First-principles data

With DFT (PBEsol), we obtain for BaSrC4N4S4 [C2] an average high-frequency dielectric constant of 3.513 and a n∞ (orientational average) of 1.874.

With DFT (PBEsol), we obtain for Pb3SnCo4Nb4 [P-43m, cubic] (remark: doubtful) a hole effective mass mh* harmonically averaged over directions of 1.262 m_0.

With DFT (PBEsol), we obtain for the (110) surface of YVRu2 [P4/mmm] (6.5 Å film) a DOS within ~0.2 eV of EF of 0.863 states/eV per atom.

Calculations on the (010) facet of ZrS2 [P2_1/c, monoclinic] (t_film = 12.7 Å) with DFT (r2SCAN) (remark: doubtful: it includes the strain energy of another functional's geometry) yield an E_surf of 1.06 J/m2.

Calculations on P_{Se} (site 1 of 6) in NbTaPdSe6 [Cm, monoclinic] (1/30 substitution) with rVV10 yield a DOS within ~0.4 eV of EF of 0.255 states/eV per atom.

With PBE+D3(BJ), we obtain for a two-dimensional crystal of Sb2SeTe2 [R3m, rhombohedral] (2 monolayers) a computed smallest direct gap of 0.392 eV. Experimentally, bulk Sb2SeTe2 (alloy, R-3m) has a band gap of 0.38 eV (4.2 K, infrared transmission).

With RPBE, we obtain for Mn_{Fe} in pyrite FeS2 [Pa-3, cubic] (1/8 substitution) (remark: doubtful: it includes the strain energy of another functional's geometry) an energy of substitution of 0.06 eV.

With rev-vdW-DF2, we obtain for neutral Mo_{Te} in MoSeTe [P-6m2, hexagonal] (periodic cell with 24 atoms) (remark: doubtful) a net μ_spin per cell of 0.225 μ_B and a maximum spin magnetic moment on a single atom of 0.110 μ_B.

Calculations on GaAl5P3As3 [P31m, trigonal] with rSCAN (remark: doubtful: it includes the strain energy of another functional's geometry) yield a ΔHf of -0.65 eV/atom.

Calculations on Ga_{Si} (site 1 of 3) in Si3GeO8 [P1, triclinic] (1/6 substitution) with BLYP+D3(BJ) yield a computed widest gap in the density of states around EF of 4.465 eV and a computed gap between the highest occupied and lowest unoccupied levels of 0.000 eV.

Calculations on a neutral S vacancy (site 2 of 5) in HfSn2S5Se [P3m1] (36-atom cell) with r²SCAN+D3(BJ) yield an average outward movement of the atoms coordinating the defect site of 0.013 angstrom and a largest displacement magnitude among host-lattice atoms of 0.676 angstrom.

Calculations on Al with DFT (r2SCAN) yield a DOS within ~0.4 eV of EF of 0.394 states/eV per atom.